We ran DFT-PBEsol on trigonal Al₃RuNi₂ (P3̄m1) and found that its enthalpy of formation is -0.66 eV per atom.

When BaAgSF (P4/nmm) is calculated with DFT-PBEsol, the enthalpy of formation is -2.08 eV per atom.

As measured, TiAg (P4/nmm) has a formation enthalpy of -3.199 kJ/mol, or -0.01658 eV/atom (powder, direct synthesis calorimetry). We ran PW91 on TiAg (P-3m1) and found that its enthalpy of formation is 0.04 eV per atom.

We ran DFT-PBE on rhombohedral ordered Mg₀.₅Zn₀.₅Se (R3̄m) and found that its enthalpy of formation is -0.86 eV per atom.

When hexagonal TaGe (P6₃/mmc) is calculated with DFT (LDA), the enthalpy of formation is 0.38 eV per atom.

When Al3Sc (Pm-3m) is measured, the formation enthalpy is -174 kJ/mol (L12 ordered cubic, 300 K). We ran TPSS on L12 Al₃Sc (remark: doubtful: it includes the strain energy of another functional's geometry) and found that its enthalpy of formation is -0.46 eV per atom.

We ran DFT-r2SCAN on tetragonal AgCuIrRu (P4mm) and found that its enthalpy of formation is 0.16 eV per atom.

We ran PET-OMAD-S (machine-learned potential) on La3ZnAg2 (P-3m1) and found that its enthalpy of formation is -0.34 eV per atom.

We ran MACE-MPA-0 (machine-learned potential) on tetragonal GaLiO₂ (I4₁/amd) and found that its enthalpy of formation is -2.08 eV per atom.

We ran PET-MAD-S 1.6 (machine-learned potential) on TiNbC (P3m1) and found that its enthalpy of formation is -0.73 eV per atom.

When cubic CoRuSi (F4̄3m) is calculated with DFT (LDA), the enthalpy of formation is -0.07 eV per atom.

We ran PET-OMat-S (machine-learned potential) on cubic In₂Ga (Fm3̄m) and found that its enthalpy of formation is 0.03 eV per atom.

When trigonal Sn₂CaSb₂ (P3̄m1) is calculated with PET-OMAD-S (machine-learned potential), the enthalpy of formation is -0.28 eV per atom.

When monoclinic ordered Mg₀.₇₅Cd₀.₂₅Te (Cm) is calculated with DFT-PBE, the enthalpy of formation is -0.77 eV per atom.

We ran PET-OMAD-S (machine-learned potential) on tetragonal Zn₂MgS₃ (I4̄m2) and found that its enthalpy of formation is -1.02 eV per atom.

When ScAuGe (P63mc) is calculated with PET-OMAD-S (machine-learned potential), the enthalpy of formation is -0.80 eV per atom.

We ran DFT-r2SCAN on delafossite GaCuO₂ (R3̄m) and found that its enthalpy of formation is -1.54 eV per atom.

When cubic Ca₄SO₃ (Pm3̄m) is calculated with DFT-r2SCAN (remark: doubtful: it includes the strain energy of another functional's geometry), the enthalpy of formation is -2.78 eV per atom.

When rhombohedral ordered W₀.₆₂₅Mo₀.₃₇₅ (R32) is calculated with AM05, the enthalpy of formation is 0.09 eV per atom.

We ran DFT-r2SCAN on trigonal VTiCN (P3m1) and found that its enthalpy of formation is -1.08 eV per atom.

We ran LAK on rhombohedral NiCoSi₄ (R3̄m) (remark: doubtful: it includes the strain energy of another functional's geometry) and found that its enthalpy of formation is -0.22 eV per atom.

When Ti3NbCN3 (P4mm) is calculated with SevenNet-l3i5 (machine-learned potential), the enthalpy of formation is -1.38 eV per atom.

When cubic WRb₃ (Fm3̄m) is calculated with DFT-PBE, the enthalpy of formation is 2.02 eV per atom.

We ran PET-OMat-S (machine-learned potential) on trigonal AlTiInP₃ (P3m1) and found that its enthalpy of formation is -0.39 eV per atom.